Q: What does r2SCAN+SOC give for TaNbN2 [#44] (remark: doubtful: it includes the strain energy of another functional's geometry)?
A: The E_f is -1.33 eV atom⁻¹.

Q: What does PBE+D3 give for Ga2AlNAs2 [Imm2]?
A: The calculated band gap is 0.00 eV.

Q: What does DFT-PBEsol give for the (010) surface of WZrSi2 [Pmc21] (14.9 Å film)?
A: The density of states N(E) averaged over approximately E_F ± 0.2 eV is 0.678 states/eV per atom.

Task: estimate the DFT-PBE result for a ZrTi2N3(010) slab [#71] (6.6 Å film).
Answer: E_vac − E_F 2.67 eV

Task: estimate the DFT (LDA) result for LaSc [Pmma].
Answer: density of states N(E) averaged over approximately E_F ± 0.4 eV 1.565 states/eV per atom

Q: What does PBE+D3(BJ) give for antimony-site titanium (3-fold site) in Sb2SSeI2 [#11] (1 in 8)?
A: The a-axis length is 8.564 Å, the unit-cell edge length b is 4.055 Å, the lattice parameter c is 10.34 Å, the mean dopant-site bond length (CN = 3) is 2.401 Å and the ΔV/V (per-atom volumes) is 0.307 %.

Task: estimate the DFT-r2SCAN result for a (311) slab of ThB6 (thorium hexaboride) [#221] (3.7 Å film).
Answer: density of states N(E) averaged over approximately E_F ± 0.2 eV 0.378 states/eV per atom

Task: estimate the PET-MAD-S 1.6 (machine-learned potential) result for AgCuAu2Sn2 [Immm] (remark: without LO-TO splitting).
Answer: ω_max(Γ) 146 cm-1

Task: estimate the DFT-PBEsol result for the (010) surface of ZrO2 [Pca21] (5.1 Å film).
Answer: average nearest-neighbor distance ⟨d_NN⟩ 2.006 Å, separation of the film's two opposite outermost atomic planes 4.213 Å and minimum atomic pair distance r_min 1.958 Å

Task: estimate the DFT-PBE result for HfZrTi2S8 [P2].
Answer: E_f -1.31 eV atom⁻¹

Task: estimate the DFT-r2SCAN result for the (11-20) surface of InGaPAs [R3m] (6.2 Å film).
Answer: E_vac − E_VBM 5.35 eV

Q: What does HSE06@PBE give for SnGe2O6 [#5]?
A: The calculated band gap is 4.23 eV.

Task: estimate the DFT-PBE result for a TaAl(10-10) slab [#166] (5.1 Å film).
Answer: E_vac − E_F 4.14 eV

Q: What does DFT-PBE give for Al5In3N4P4 [#8]?
A: The formation energy referenced to the Pmc21 phases of In2NP and Al2NP is 79.37 meV per atom.

Q: What does DFT-PBEsol give for a LiB2C4(010) slab [#38] (11.8 Å film)?
A: The density of states N(E) averaged over approximately E_F ± 0.2 eV is 0.428 states/eV per atom.

Task: estimate the AM05 result for a neutral vacancy on the barium sublattice in 4H-BaSrMn2O6 (40-atom cell) (remark: not the ground state).
Answer: net μ_spin per cell 22 μB and maximum site-projected spin moment 2.518 μB

Q: What does DFT-r2SCAN give for Ge2SiC [#160]?
A: The density of states N(E) averaged over approximately E_F ± 0.4 eV is 0.111 states/eV per atom.

Q: What does DFT (LDA) give for Cu5NiAl2 [Pn-3m] (remark: doubtful: it includes the strain energy of another functional's geometry)?
A: The formation energy referenced to the Fm-3m phases of Cu3Al and Ni3Al is -20.03 meV per atom.

Q: What does DFT-r2SCAN give for an In3GaTe2Se2(100) slab [#5] (4.1 Å film)?
A: The E_vac − E_VBM is 5.51 eV.

Task: estimate the PET-OMat-S (machine-learned potential) result for manganese on a lattice site in hcp cobalt (1 in 36).
Answer: substitution energy E_sub 0.29 eV

Q: What does DFT-PBEsol give for an Al4PAs2Sb(11-20) slab [#160] (8.1 Å film)?
A: The electron affinity χ is 4.35 eV.

Q: What does HSE06@PBE give for a 2D sheet of Ge4S2SeTe [#6] (2 layers)?
A: The calculated band gap is 1.32 eV.

Q: What does DFT-PBE give for Rb2WCl6 [Fm-3m]?
A: The a-axis length is 10.20 Å.
Experimentally, it has a = 9.957 Å (293 K, diffraction).

Task: estimate the DFT-PBEsol result for a neutral Mg vacancy (site 2 of 2) in Mg3Zn5Te8 [Pmm2] (32-atom cell).
Answer: average nearest-neighbor outward relaxation at the defect site -0.311 Å and maximum host-atom displacement 0.366 Å